Simulation summary

Formula & Symmetry & System & Functional & Remark & Result & measured \\
\hline
RuCoNiSi₆ & P3m1, no. 156 & sheared by +3.6% between the [11̄00] and [112̄0] axes & DFT-PBE & - & N(E) within ~0.2 eV of EF 0.374 states/eV per atom; strain energy per atom 3.038 meV atom⁻¹; shearing stress (τ) 1.829 GPa & - \\
ordered MoS₀.₅Se₁.₅ & P3m1, no. 156 & (0001) biaxial strain, ε = +2% & GW (G₀W₀@PBE) & - & computed bandgap energy 0.83 eV & - \\
ordered Mg₀.₅Cd₀.₅SnO₃ & R3, no. 146 & (0001) biaxial strain, ε = +2% & WC & - & computed minimum direct band gap 1.416 eV & - \\
Ga₃As₂Sb & P3m1, no. 156 & in the unit cell of In₃As₂Sb & PET-OMAD-S (machine-learned potential) & - & elastic stiffness c44 23.42 GPa; Poisson's ratio νH in the Hill approximation 0.035; isotropic aggregate VP 3.438 km/s; polycrystalline shear wave velocity 2.387 km/s; Debye temperature from elastic constants 247.8 K & - \\
In₄GaAlN₆ & Cm, no. 8 & uniaxial strain ∥ [100]: -3.6%, transverse dimensions constant & DFT-r2SCAN & - & hole effective mass (harmonic mean over directions) 0.328 m_e; strain energy per atom 15.92 meV atom⁻¹; uniaxial stress (+ tensile, − compressive) -10.03 GPa & - \\
W₁₅Co & Pm3̄m, no. 221 & - & DFT-PBE & - & N(E) within ~0.4 eV of EF 0.621 states/eV per atom; spin polarization P close to the Fermi level -6.52 %; maximum local spin moment 1.328 μB & - \\
ZrSSe & P6̄m2, no. 187 & - & DFT-r2SCAN & doubtful: it includes the strain energy of another functional's geometry & formation energy per atom -1.47 eV/atom & - \\
Ge₃Si₅C₅Sn₃ & R3m, no. 160 & (0001) biaxial strain, ε = +4.5% & DFT-PBEsol & - & N(E) within ~0.4 eV of EF 0.095 states/eV per atom & - \\
ZnSiN2 & R3m & -3% biaxial strain in the (0001) plane, other dimensions held & DFT-PBE & - & average nearest-neighbor distance ⟨dNN⟩ 1.764 Å; shortest Zn nearest-neighbour distance 1.927 Å; distance from Zn to its farthest first-shell neighbor 2.081 Å & - \\
ordered In₀.₅Ga₀.₂₅Al₀.₂₅N & Cm, no. 8 & - & DFT-PBEsol & - & average electron effective mass 0.12 m_e & - \\
ordered Zr₀.₅Ti₀.₅Si & Pmn2₁, no. 31 & (010) biaxial strain, ε = +1.6% & DFT-PBEsol & - & N(E) within ~0.2 eV of EF 0.308 states/eV per atom & - \\
Ge3Si3N8 & C2 & -1% biaxial strain in the (010) plane & DFT-PBEsol & - & a-axis lattice constant 9.276 Å; unit-cell edge length b 6.716 Å; c-axis length 6.513 Å; density 4.750 g/cm3; average nearest-neighbor distance ⟨dNN⟩ 1.759 Å; shortest N nearest-neighbour distance 1.727 Å & - \\
Cd₃Cu₃P₄ & P4̄2m, no. 111 & at 2 GPa & DFT-PBE & - & V/N 19.3 Å³/atom & - \\
Ga₅AlN₆ & Cm, no. 8 & - & HSE06@PBE & - & computed bandgap energy 3.57 eV & - \\
L11 PtCo & - & - & DFT-PBE & - & computed bandgap energy 0.00 eV & PtCo (phase not stated): band gap = 0 eV (metallic, no gap) \\
NbTi₃Si₂Ge₂ & Pmmm, no. 47 & under uniaxial strain of +2% in the [001] direction & DFT-PBEsol & - & N(E) within ~0.2 eV of EF 0.634 states/eV per atom; strain energy per atom 2.397 meV atom⁻¹; uniaxial stress (+ tensile, − compressive) 2.493 GPa & - \\
Ga₂AlN₂Sb & P3m1, no. 156 & - & DFT (LDA) & - & formation energy per atom -0.59 eV/atom & - \\
GeSn₅ & I4̄m2, no. 119 & at 1 GPa & DFT-PBEsol & doubtful & N(E) within ~0.2 eV of EF 0.084 states/eV per atom & - \\
AlBP₂ & R3m, no. 160 & - & optB88-vdW & - & Debye temperature from elastic constants 687.3 K & - \\
B₃P₂As & Cm, no. 8 & - & DFT-PBEsol & - & average electron effective mass 0.34 m_e & - \\
cristobalite-like GeSe₂ & I4̄2d, no. 122 & - & rev-vdW-DF2 & - & total energy with respect to the Fdd2 structure -16.00 meV atom⁻¹ & - \\
MgGeO3 & C2/m & - & rigid-ion Morse (force field) & - & V/N 11.1 Å³/atom & MgGeO3 (C2/c): volume = 10.88 Å³/atom (293 K, diffraction) \\
Pb₃Hg₂ZnTe₆ & P3m1, no. 156 & - & DFT-r2SCAN & - & hole effective mass (harmonic mean over directions) 0.233 m_e & - \\
ordered Sn₀.₅Ge₀.₅O₂ & Pmn2₁, no. 31 & under uniaxial strain of +1.5% in the [100] direction & GW (G₀W₀@PBE) & - & computed minimum direct band gap 1.900 eV & - \\